DFT results

| crystal | space group | case | experimental value | functional | remark | result |
|---|---|---|---|---|---|---|
| ReRu2Sb | I4/mmm | - | - | HSE06 | without LO-TO splitting | highest optical phonon frequency at Γ 249 cm-1 |
| Fe₅Ir | Amm2 | shear strain of +0.75% between the [100] and [001] directions | - | r²SCAN | doubtful | net magnetization 2.2 μB/atom |
| BaSnCuSe₃ | P2₁/m | +2% biaxial strain parallel to (010) | - | HSE06 | - | computed band gap 0.0 eV |
| IrIn2BiO8 | Cmmm | +0.8% biaxial strain in the (001) plane | - | BEEF-vdW | - | net magnetization 0.2 μB/atom |
| Ba₂ZnBi₂ | Ibam | - | - | HSE06 | - | computed E_g^dir 0.866 eV |
| ScPt₂Cd | P4/mmm | - | - | PBEsol | without LO-TO splitting | highest optical phonon frequency at Γ 284 cm-1 |
| Ga7AlS8 | P3m1 | +1% biaxial strain in the (0001) plane | - | r²SCAN+D3(BJ) | - | average electron effective mass 0.64 m_e |
| wurtz-kesterite Cu₂ZnSiS₄ | - | under biaxial strain of -4.5% in the (001) plane, other dimensions fixed | - | r²SCAN | doubtful | average electron effective mass 0.42 m_e |
| Hg3ZnS2Se2 | Cmm2 | -3% uniaxial strain along [100] | - | PBEsol | - | strain-induced change in total energy 3.742 meV per atom; uniaxial normal stress (compression negative) -1.476 GPa |
| Ca₃LaTe₄ | Cmmm | - | - | HSE06 | - | N(E) within ~0.2 eV of E_F 0.257 states/eV per atom |
| K₄AuH₃ | Fmmm | - | - | r²SCAN50 | - | computed E_g^dir 4.724 eV |
| Au₈In₂Sb | C2/m | - | - | SevenNet-0 (machine-learned potential) | - | atomic volume 21 Å³/atom |
| C₃H₁₂GaN | R3m | under 8 GPa | C3H12GaN (R3m) at ambient pressure: volume 9.78 Å³/atom (150 K, diffraction) | r²SCAN+D3(BJ) | - | atomic volume 7 Å³/atom |
| rutile VO₂ | P4₂/mnm | shear strain of +3.6% between the [110] and [001] directions | - | r²SCAN | - | net magnetization 0.3 μB/atom |
| Pb6STe5 | C2/m | +1% biaxial strain in the (010) plane | - | r²SCAN | - | maximum first-shell S–neighbour separation r_max 3.100 Å; perpendicular strain ε_⊥ along the (010) normal -0.701 % |
| W5Ta | P4/mmm | -1% biaxial strain in the (001) plane | - | r²SCAN | - | N(E) within ~0.2 eV of E_F 0.362 states/eV per atom; strain-induced change in total energy 5.401 meV per atom; mean biaxial stress (tension positive) -5.571 GPa |
| NbZn2Al | P4/mmm | - | - | PET-MAD-S 1.6 (machine-learned potential) | without LO-TO splitting | highest optical phonon frequency at Γ 344 cm-1 |
| In₉SnBi₂ | P4/mmm | +0.5% biaxial strain parallel to (001) | - | r²SCAN-L | - | computed band gap 0.0 eV |
| Mg₂RuH₆ | Fm3̄m | ε_[111] = +1%, uniaxial | - | MACE-MPA-0 (machine-learned potential) | - | atomic volume 8 Å³/atom |
| Mn3Fe2Pd | P3m1 | on the lattice of Mn3Fe2Ni | - | r²SCAN | doubtful: a control may not isolate what it is meant to, or may not be quite as described | C13 95.56 GPa; C33 367.2 GPa; C44 68.24 GPa; max. atomic spin moment m_s 3.599 μ_B |
| Pb₃Mg₂Se₅ | R3̄m | +2% biaxial strain parallel to (112̄0) | - | r²SCAN | - | computed band gap 0.5 eV |
| La₃LuSc₂O₉ | P3m1 | -1% biaxial strain parallel to (0001) | - | r²SCAN | - | average electron effective mass 1.78 m_e |
| TaWNb₂Si₄P₄ | I4mm | - | - | PBEsol | - | N(E) within ~0.4 eV of E_F 0.239 states/eV per atom; Hill shear modulus 123.1 GPa; modulus of elasticity (Hill average) 304.5 GPa; C11 391.6 GPa; C12 61.85 GPa; C13 103.4 GPa |
| BaLaMnO₄ | I4mm | - | - | r²SCAN | - | N(E) within ~0.2 eV of E_F 0.136 states/eV per atom; spin polarisation of the electronic states near the Fermi level 100 %; max. atomic spin moment m_s 3.748 μ_B |